Computed values

tetragonal PbTiO3 [P4mm], -0.5% biaxial strain in the (001) plane by PET-MAD-S 1.6 (machine-learned potential) (remark: doubtful: it relaxed to a cell whose proportions differ from the given one's by over 8%) => volume 13.2 Å^3/atom; vs expt.: unstrained PbTiO3 (P4mm): volume = 12.63 Å³/atom (diffraction)
CaLa$_2$HfZn$_4$ [R$\bar{3}$m], under uniaxial strain of +2% in the [0001] direction by GGA-PBE => volume 23.8 Å^3/atom
Sr2TiRuO6 [P4/mmm] by r²SCAN => volume 12.1 Å^3/atom
Ta [Fm$\bar{3}$m] by WC => volume 18.3 Å^3/atom; vs expt.: Ta (P-421m): volume = 18.44 Å³/atom (295 K, diffraction)
Y$_2$Sc$_5$N$_7$ [R$\bar{3}$m], +3% equibiaxial strain in (0001) by PET-MAD-S 1.6 (machine-learned potential) => volume 12.8 Å^3/atom
Ca$_2$ZnGe$_3$H$_2$ [Pm], +0.8% equibiaxial strain in (100) by PET-OMat-S (machine-learned potential) => volume 17.9 Å^3/atom
anatase TiO$_2$ [I4$_1$/amd] by PET-OMat-S+D3(BJ) (machine-learned potential) => volume 11.5 Å^3/atom; vs expt.: volume = 12.01 Å³/atom (diffraction)
CaTiO3 [Amm2] by GGA-PBEsol => volume 11.5 Å^3/atom; vs expt.: CaTiO3 (Pnma): volume = 11.18 Å³/atom (298 K, diffraction)